Task: estimate the PBEsol result for the (10-10) surface of NpIrSn [P-62m] (6.3 Å film).
Answer: average DOS within approximately ±0.2 eV of the Fermi level 2.614 states/eV per atom, spin polarization ratio near the Fermi energy 72.33 % and maximum local spin moment 3.517 Bohr magnetons

Q: What does HSE06 give for orthorhombic BiO4Se2Y3 [Amm2]?
A: The mean interatomic distance between yttrium and its 4 nearest neighbouring atoms is 2.231 angstrom.

Q: What does r²SCAN give for monoclinic ordered Fe8In0.5Ga0.5 [C2/m] (remark: doubtful)?
A: The excess enthalpy over a mechanical mixture of I4/mmm Fe8Ga and I4/mmm Fe8In is 6.543 meV per atom.

Task: estimate the PBEsol result for HfZr4Ag [P4/mmm].
Answer: wavenumber of the lowest-lying optical phonon at the Brillouin zone centre (negative if imaginary) 56.66 cm-1

Measurements on undoped BiSCl (SbSI type, Pnma) find a band gap of 1.89 eV.
Q: What does N12-SX give for Ge substituting for Bi in demicheleite-(Cl) (BiSCl) [Pnma] (1 in 8) (remark: doubtful)?
A: The calculated largest Eg near the Fermi energy is 1.327 eV.

Task: estimate the MS1 result for the neutral Ti vacancy (V_Ti) (next to 4 Ge, 6 Si and 4 Ta) in monoclinic Ge3Si5Ta2Ti2 [C2] (24-atom cell, from the pure elements) (remark: doubtful: it includes the strain energy of another functional's geometry).
Answer: formation enthalpy 3.5 eV

Q: What does PBEsol+DMFT give for monoclinic BaO8V3 [P21/m]?
A: The largest screened d-shell local moment in the paramagnetic phase is 0.920 Bohr magnetons and the largest instantaneous d-electron local moment is 1.594 Bohr magnetons.

Q: What does r²SCAN+D3(BJ) give for the neutral O vacancy (V_O) in perovskite LaNO2Zr (40-atom cell, from the pure elements)?
A: The formation enthalpy is 6.9 eV.

Q: What does r²SCAN give for a tetragonal Mg2Y(001) slab [I41/amd] (13.8 Å film)?
A: The surface energy γ is 0.9 J/m^2.

Task: estimate the PBEsol result for a tetragonal Ge2NSc2Ti2(100) slab [I4/mmm] (4.0 Å film).
Answer: electron work function 3.3 eV

Q: What does HISS give for tetragonal Al7AsMn8 [I4/mmm] (close pair)?
A: The average DOS within approximately ±0.4 eV of the Fermi level is 0.334 states/eV per atom, the spin polarization ratio near the Fermi energy is -51.60 %, the net spin magnetization integrated over the cell is 58.96 Bohr magnetons and the maximum local spin moment is 4.013 Bohr magnetons.

Task: estimate the HSE06 result for Bi substituting for Pd (Bi_Pd) in MoSi2-type PdTi2 (1 in 9) (remark: doubtful).
Answer: substitution energy 1.6 eV

Task: estimate the HSE06 result for O substituting for N (O_N) (site 1 of 2) in monoclinic AlGa5N2P4 [Cm] (1 in 6).
Answer: calculated largest Eg near the Fermi energy 0.980 eV and calculated occupied-unoccupied gap 0.000 eV

In experiments on undoped Sr2SnO4 (Cmce), the optical gap is 4.6 eV (roughly, at an unstated temperature, by optical absorption).
Q: What does r²SCAN give for Se substituting for O (site 1 of 3) in Sr2SnO4 [P42/ncm] (1 in 16)?
A: The calculated largest Eg near the Fermi energy is 2.296 eV and the calculated occupied-unoccupied gap is 2.296 eV.

Q: What does BLYP give for tetragonal Au2Nb2V [I4/mmm]?
A: The volume per atom is 18 A^3/atom.

Task: estimate the PBEsol result for Ba3Sr3Bi2SbCl3 [Cm] (remark: doubtful).
Answer: static dielectric constant κ 19